Experimentally, LaCrO3 (Pnma) has a volume of 11.71 Å³/atom (diffraction). According to DFT-PBE, LaCrO₃ (No. 194) has a cell volume per atom of 14.3 Å3/atom.